DFT results

According to PBEsol, Al5IrHf2 (space group C2/m) has a V/N of 17 A^3/atom.
According to PBEsol, Ir3Co4 (space group R3m) (+1% uniaxial strain along [1-100]) has a V/N of 12 A^3/atom.
According to HSE06, ZnNi3O7 (space group R-3) (+2% equibiaxial strain in (0001)) has a V/N of 10 A^3/atom.
According to r2SCAN+rVV10, In4Ag5Ni (space group C2/m) has a V/N of 20 A^3/atom.
According to SG4, AlAg7 (space group Fm-3m) has a V/N of 16 A^3/atom.
At the PBEsol level, Hg2Ag3CuSi2S8 (space group P1) shows a V/N of 21 A^3/atom.
At the SevenNet-l3i5+D3(BJ) (machine-learned potential) level, Y4N2STeSe (space group P-1) (P-1-ordered, unlike-pair fraction 80%) shows a V/N of 22 A^3/atom.
At the r2SCAN level, HfIn5N6 (space group C2/m) shows a V/N of 13 A^3/atom.
At the SevenNet-0 (machine-learned potential) level, SnPb6O8 (space group Fm-3m) shows a V/N of 19 A^3/atom.
At the MS-B86bl level, AlIr5 (space group P4/mmm) shows a V/N of 14 A^3/atom.
According to EAM (force field), AlPdMg2 (space group P4/mmm) (-2.4% uniaxial strain parallel to [100]) has a V/N of 19 A^3/atom.
At the PBEsol level, NiRh2Sr2 (space group Immm) shows a V/N of 21 A^3/atom.
According to rVV10, W2NbTe6 (space group Cm) has a V/N of 27 A^3/atom.
According to rev-vdW-DF2, W3MoSe4Te4 (space group Cm) (-1% uniaxial strain along [100]) has a V/N of 23 A^3/atom.
According to PBEsol, Pd12TiHf3 (space group P-3m1) has a V/N of 15 A^3/atom.
At the Stillinger-Weber (force field) level, Hg4CdSe5 (space group I-4) (-4.5% equibiaxial strain in (001)) shows a V/N of 27 A^3/atom.
According to SOGGA, double perovskite RuLuBa2O6 (relaxed from P-1) (remark: not the ground state) has a V/N of 14 A^3/atom. When RuLuBa2O6 (Fm-3m) is measured, the volume is 14.15 Å³/atom (diffraction).
At the PBEsol level, CrRu3 (space group Pm-3m) (+0.8% uniaxial strain along [001]) shows a V/N of 13 A^3/atom.
According to HSE06, BiZnSrF (space group P4/nmm) (+1% equibiaxial strain in (001)) has a V/N of 23 A^3/atom.
According to PBEsol, Hg3MgSe2Te2 (space group Cmm2) has a V/N of 31 A^3/atom.
According to r2SCAN+D3(BJ), Hf3S4Te2 (space group P-3m1) has a V/N of 25 A^3/atom.
At the r2SCAN+D3(BJ) level, CO2 (space group Pnma) (remark: doubtful: two programs disagree under rVV10) shows a V/N of 14 A^3/atom. Measurements on CO2 (Pa-3) find a volume of 14.82 Å³/atom (150 K, diffraction).
At the rev-vdW-DF2 level, InPd6Mg (space group P4/mmm) shows a V/N of 16 A^3/atom.
At the r2SCAN+rVV10 level, Ge3Bi2S6 (space group R3m) (0.5 GPa) shows a V/N of 23 A^3/atom.
According to PET-OMat-S (machine-learned potential), TiPd2Ag4 (space group C2/m) (at 5 GPa) has a V/N of 16 A^3/atom.
According to PET-MAD-S 1.6 (machine-learned potential), C40 MoSi2 has a V/N of 13 A^3/atom. Measurements on MoSi2 (I4/mmm) find a volume of 13.42 Å³/atom (diffraction).
According to PBEsol, Ga4InAu2 (space group C2/m) has a V/N of 19 A^3/atom.
At the SOGGA11 level, Pb8S5SeTe2 (space group P2/m) (+1.5% uniaxial strain along [001]) shows a V/N of 28 A^3/atom.
At the PBEsol level, K5HF4 (space group R-3m) shows a V/N of 19 A^3/atom.
According to HSE06, CoTi3Hf3SeS (space group P-6) (-1.6% equibiaxial strain in (0001)) has a V/N of 16 A^3/atom.
At the r2SCAN level, cubic Sn3Y shows a V/N of 26 A^3/atom.
At the PBEsol level, GaY2Sc2P5 (space group R-3m) shows a V/N of 19 A^3/atom.